In the lab, GaAs0.5P0.5 (alloy, F-43m) shows a band gap of 2.0 eV (300 K). HSE03 predicts that ordered GaAs0.5P0.5 (Pmc21) ((1+1) SL) has a theoretical band gap E_g of 1.56 eV.
DFT-HSE06 predicts that K2BiSbS2Te2 (P21/m) ((2+2) SL) has a theoretical band gap E_g of 1.42 eV.
When MnSe (Fm-3m) is measured, the band gap is 2.5 eV (NaCl type). DFT-r2SCAN predicts that rock salt manganese monoselenide (remark: not the ground state; doubtful: the gap is so narrow that the bands may be crossed or inverted) has a theoretical band gap E_g of 0.02 eV.
DFT-r2SCAN gives BaLu2O2 (I4/mmm) a theoretical band gap E_g of 0.00 eV.
DFT-HSE06 gives Ba4CuAuAs2 (P4/nmm) ((2+2) SL) a theoretical band gap E_g of 0.72 eV.
r2SCAN+D3(BJ) predicts that SiGeS4 (P21) has a theoretical band gap E_g of 2.87 eV.
rMS-RPBEl predicts that HfTiWAl2Ga (Cm) (1 + 1 superlattice) has a theoretical band gap E_g of 0.00 eV.
DFT-HSE06 predicts that Ti2GaC (R3m) has a theoretical band gap E_g of 0.00 eV.
DFT-HSE06 predicts that Hf2Zr2FeCoNi2 (Amm2) (1 + 1 superlattice) has a theoretical band gap E_g of 0.00 eV.
As measured, ScNbO4 (monoclinic wolframite-type, P2/c) has a band gap of 4.8 eV (powder, UV-vis diffuse reflectance). DFT-HSE06 gives scandium orthoniobate (P21212) a theoretical band gap E_g of 4.14 eV.
DFT-HSE06 predicts that ordered Hf0.5Zr0.5B2 (P6/mmm) ((2+2) SL) has a theoretical band gap E_g of 0.00 eV.
r2SCAN+rVV10 predicts that YNi2SiGe (Pma2) ((2+2) SL) has a theoretical band gap E_g of 0.00 eV.
DFT-PBEsol predicts that InBi (P21/m) (2 + 2 superlattice) has a theoretical band gap E_g of 0.00 eV.
DFT-HSE06 gives TaWRu4In2 (R-3m) ((1+1) SL) a theoretical band gap E_g of 0.00 eV.
SCAN+rVV10 gives Ba2ZrNbO6 (Pmma) (2 + 2 superlattice) a theoretical band gap E_g of 0.00 eV.
DFT-PBEsol gives CaCoSi (P4/nmm) a theoretical band gap E_g of 0.00 eV.